Simulation summary

When C12H8O4S4 [C222_1, no. 20] is calculated with SevenNet-l3i5+D3(BJ) (machine-learned potential), the volume per atom is 10.6 Å³/atom. Experiment gives it a volume of 11.22 Å³/atom (293 K, diffraction).
We ran GGA-PBEsol on CdRuNi2C [P4/mmm, no. 123] (+1.5% uniaxial strain along [100]) and found that its volume per atom is 11.9 Å³/atom.
When Al3W3Mo2 [Cmm2] is calculated with MACE-MPA-0 (machine-learned potential), the volume per atom is 15.6 Å³/atom.
We ran r²SCAN on Zr4InSiC2 [P-6m2, no. 187] and found that its volume per atom is 17.3 Å³/atom.
When Co6BSnPb [P42/mmc] is calculated with SevenNet-l3i5 (machine-learned potential), the volume per atom is 12.4 Å³/atom.
We ran PET-MAD-S 1.6 (machine-learned potential) on In2GeSTe2 [P3m1, no. 156] and found that its volume per atom is 27.3 Å³/atom.
When Ga5N4P [R3m, no. 160] is calculated with PET-MAD-S 1.6 (machine-learned potential), the volume per atom is 12.8 Å³/atom.
We ran PET-OMAD-S (machine-learned potential) on Pb5HgSe6 [C2/m] (+0.75% biaxial strain in the (001) plane) and found that its volume per atom is 27.6 Å³/atom.
We ran PET-OMAD-S+D3(BJ) (machine-learned potential) on C6H16Al2Cl4N2 [P-1, no. 2] and found that its volume per atom is 10.7 Å³/atom.
When Ti4Co3IrP4 [P-43m, no. 215] is calculated with HSE, the volume per atom is 13.7 Å³/atom.
We ran r²SCAN on Ti2Co2Cu2InAl [P-4m2, no. 115] and found that its volume per atom is 13.5 Å³/atom.
When La2Rh4FeP3 [P-4m2, no. 115] is calculated with PET-OMat-S (machine-learned potential), the volume per atom is 17.1 Å³/atom.